Computed values

AuNiHfTi (space group P4mm, #99) was studied in r²SCAN, where its ρ(300 K) equals 20.6 uOhm cm.
Within r²SCAN, Pd2CuIn (space group P4/mmm) is found to have a ρ(300 K) of 7.8 uOhm cm.
Within GGA-PBEsol, Zr2InC (space group R-3m) is found to have a ρ(300 K) of 15.7 uOhm cm.
Mo4TaW (space group Cmmm, #65) was studied in r²SCAN, where its ρ(300 K) equals 6.0 uOhm cm.
AlPt2 (space group I4/mmm, #139) was studied in GGA-PBEsol, where its ρ(300 K) equals 4.9 uOhm cm.
Within GGA-PBEsol, Pd6GeSi2 (space group P-62m, #189) is found to have a ρ(300 K) of 22.7 uOhm cm.
Au7Ni (space group Fm-3m, #225) was studied in GGA-PBEsol, where its ρ(300 K) equals 4.4 uOhm cm.
Within GGA-PBEsol, VMoC (space group P21/m, #11) is found to have a ρ(300 K) of 12.9 uOhm cm.
AlZr2C (space group P63/mmc, #194) (lattice fixed to that of Ti2AlC) was studied in GGA-PBEsol, where its ρ(300 K) equals 46.9 uOhm cm.
Within GGA-PBEsol, Ag2V2C (space group R-3m, #166) is found to have a ρ(300 K) of 29.9 uOhm cm.
TaZrSi (space group I4/mmm, #139) was studied in r²SCAN, where its ρ(300 K) equals 18.5 uOhm cm.
Within r²SCAN, CuPd2Ca2 (space group Immm, #71) is found to have a ρ(300 K) of 7.9 uOhm cm.
Zn2PdMg (space group I4/mmm, #139) was studied in r²SCAN, where its ρ(300 K) equals 7.6 uOhm cm.
Within r²SCAN, AuZn3 (space group P63/mmc) is found to have a ρ(300 K) of 6.1 uOhm cm.
Ti3InN2 (space group P63/mmc) was studied in GGA-PBEsol, where its ρ(300 K) equals 63.8 uOhm cm.
Within r²SCAN, TiP-type ZrAs is found to have a ρ(300 K) of 37.0 uOhm cm. Experiment gives ZrAs (P63/mmc) a resistivity of 393 μΩ cm (powder, 300 K, four-lead).
Within GGA-PBEsol, VTaC (space group Cm, #8) is found to have a ρ(300 K) of 38.3 uOhm cm.
Zr2CS MAX phase (space group P63/mmc) (+3% biaxial strain in the (10-10) plane, other dimensions held) was studied in GGA-PBEsol, where its ρ(300 K) equals 17.2 uOhm cm. As measured, unstrained Zr2CS (211 MAX phase, hexagonal, P63/mmc) has a resistivity of 176 μΩ cm (ceramic, 99.2% dense, 293.15 K, four-probe).
Ti2Mo (space group C2/m) was studied in GGA-PBEsol, where its ρ(300 K) equals 48.7 uOhm cm.
Within r²SCAN, PdZrTe4 (space group P-3m1, #164) (remark: doubtful) is found to have a ρ(300 K) of 65.3 uOhm cm.
LaGa6Si (space group P4/mmm) was studied in GGA-PBEsol, where its ρ(300 K) equals 21.2 uOhm cm.
Within r²SCAN, Ti3C2Si (space group P63/mmc) is found to have a ρ(300 K) of 18.9 uOhm cm. Experimentally, it has a resistivity of 22 μΩ cm (295 K).
Within GGA-PBEsol, fcc Ir (space group Fm-3m) (-1.5% uniaxial strain along [111]) is found to have a ρ(300 K) of 4.2 uOhm cm. Experimentally, unstrained Ir (cubic, Fm-3m) has a resistivity of 4.7 μΩ cm (273 K).
Within GGA-PBEsol, Cu2Ag (space group Cmcm) (on the lattice of Cu2In) is found to have a ρ(300 K) of 4.6 uOhm cm.
Within GGA-PBEsol, Pt2Ag (space group I4/mmm) is found to have a ρ(300 K) of 15.1 uOhm cm.
Al3Ag2Ti (space group Pm, #6) (lattice fixed to that of TiCu2Al3) was studied in GGA-PBEsol, where its ρ(300 K) equals 12.6 uOhm cm.
TiNbSi (space group P-62m, #189) was studied in GGA-PBEsol (remark: doubtful), where its ρ(300 K) equals 101.3 uOhm cm.
Zn2CuAu (space group Pmmn, #59) was studied in GGA-PBEsol, where its ρ(300 K) equals 6.2 uOhm cm.
In2Ni2Ge (space group P-3m1, #164) was studied in GGA-PBEsol, where its ρ(300 K) equals 12.6 uOhm cm.
Within r²SCAN, TaVP2 (space group P-3m1, #164) (lattice fixed to that of VWP2) is found to have a ρ(300 K) of 26.1 uOhm cm.
Within r²SCAN, AgPt2Mg3 (space group P4/mmm, #123) is found to have a ρ(300 K) of 4.5 uOhm cm.
Within GGA-PBEsol, AgAuZr2 (space group I4/mmm, #139) (lattice fixed to that of Zr2AuZn) is found to have a ρ(300 K) of 18.7 uOhm cm.